First-principles data

When tetragonal CrMnPt6 (P4/mmm, no. 123) ((110) in-plane biaxial strain of +2%) is calculated with LAK, the density of states within about 0.2 eV of the Fermi energy is 0.826 states/eV per atom, the spin polarization near the Fermi level is 40.55 % and the highest spin moment of any atom is 4.122 μB. When trigonal Hf2Ni4ZnGa (P-3m1, no. 164) (+1.6% strain applied along the [1-100] axis) is calculated with WC, the density of states within about 0.2 eV of the Fermi energy is 0.639 states/eV per atom. We ran HSE06 hybrid DFT on Rh2CoSb (I4/mmm) and found that its density of states within about 0.2 eV of the Fermi energy is 0.249 states/eV per atom, its spin polarization near the Fermi level is -6.08 % and its highest spin moment of any atom is 2.319 μB. Measurements on it find an ordered moment of 2.24 μB (tetragonal D022 Heusler, single crystal, for Co, 10 K, single-crystal neutron diffraction). We ran optPBE-vdW on monoclinic Al5N2Sb3 (Cm, no. 8) and found that its density of states within about 0.2 eV of the Fermi energy is 0.229 states/eV per atom. We ran r2SCAN meta-GGA on ScV2 (P6/mmm) and found that its density of states within about 0.2 eV of the Fermi energy is 0.809 states/eV per atom, its avg. Fermi velocity v_F is 3.193 10⁵ m/s, its Hill-averaged shear modulus G_H is 50.58 GPa, its Hill Young's modulus E_H is 133.5 GPa, its stiffness matrix element C11 is 203.8 GPa and its stiffness matrix element C12 is 105.0 GPa. When ScPd5Ge2 (Immm) is calculated with DFT (PBEsol), the density of states within about 0.2 eV of the Fermi energy is 0.442 states/eV per atom. We ran HSE06 hybrid DFT on rhombohedral Cu3In2Sn3 (R-3m, no. 166) (remark: doubtful: it relaxed to a cell whose proportions differ from the given one's by over 8%) and found that its density of states within about 0.2 eV of the Fermi energy is 0.289 states/eV per atom. We ran HSE12 on tetragonal BaAgCuAs2 (P4/nmm, no. 129) and found that its density of states within about 0.2 eV of the Fermi energy is 0.297 states/eV per atom.